Computed values

Formula	Space group	Case	Theory	Remark	Result	expt.
tetragonal Bi1 Hf2	I4/mmm	-	r²SCAN, intrinsic part, bands filled at 300 K	-	intrinsic spin Hall conductivity calculated with r²SCAN -616 ħ/e S/cm; r2SCAN spin Hall conductivity with spin polarization parallel to the spin current 159 ħ/e S/cm	-
orthorhombic Ca1 O6 W2	Pnma	-	r²SCANh	-	ρ 7.51 g/cm^3; energy relative to the most stable decomposition products 98 meV/atom	-
monoclinic C2 O6 Rb1 Sm1	C2/c	-	HSE06	4f levels left out	theoretical minimum direct energy gap 6.17 eV	-
monoclinic La1 Nb7 O12	P2₁/c	-	r²SCAN	-	heat of formation -2.80 eV/atom	-
Heusler Fe₂TiSi	-	-	HSE06	-	theoretical minimum direct energy gap 2.11 eV	Fe2TiSi (full Heusler L2_1, Fm-3m): band gap = 0.4 eV (film, 300 K, optical absorption)
tetragonal Au1 F4 Na1	I4/mcm	-	PBE0	-	volume 14.4 A^3/atom	volume = 13.90 Å³/atom (diffraction)
cubic ordered Mg₀.₂₅Hg₀.₇₅Te	P4̄3m	-	a fit to the RPA's screening (on r²SCAN's bands)	-	inverse range of the dielectric screening 1.10 Å⁻¹	-
monoclinic Pt1 Sc2 Sn1	P2₁/m	-	r²SCAN	-	magnetic moment per atom 0.00 μ_B/atom	-
tetragonal ordered Mg₀.₅Zn₀.₅S	I4̄2d	-	HSE06	-	volume 21.3 A^3/atom	-
tetragonal Co3 Sb8 Th4	P4̄2m	-	r²SCAN+rVV10	the magnetic order is undecided	magnetic moment per atom 0.23 μ_B/atom	-
rhombohedral F2 Li3	R3̄m	-	r²SCAN+rVV10	-	theoretical band-gap energy 0.00 eV	-
CuAl2-type Mn₂B	-	(103)-oriented surface	r²SCAN	-	surface energy per unit area 2.75 J/m2	-
hexagonal S1 Zn1	P6₂22	-	r²SCAN+rVV10	-	κL along the highest-κ direction at room temperature (r2SCAN, BTE) 8.09 W/(m K)	-
hexagonal Ge1 Ru1 Sc1	P6̄2m	-	r²SCAN	-	avg. imaginary dielectric constant from band-to-band transitions (800–2500 nm) 18.6; average C_abs/V of a small sphere in water (λ = 700–1350 nm) 3.17 μm² per μm³; average C_abs/V of a small sphere in water (λ = 400–700 nm) 11.2 μm² per μm³	-
Na2MnS2	Ibam	-	r²SCAN+rVV10	-	highest magnetic moment on any atom 3.94 μ_B; Js 0.00 T; energy advantage of parallel spin alignment over the best alternative arrangement -296 meV per magnetic atom	-
rhombohedral Ca1 O2 V1	R3̄m	-	HSE06, on the structure from r²SCAN, of the electrons alone, at long wavelengths	-	Δn 0.066; index of refraction (n) 2.135	-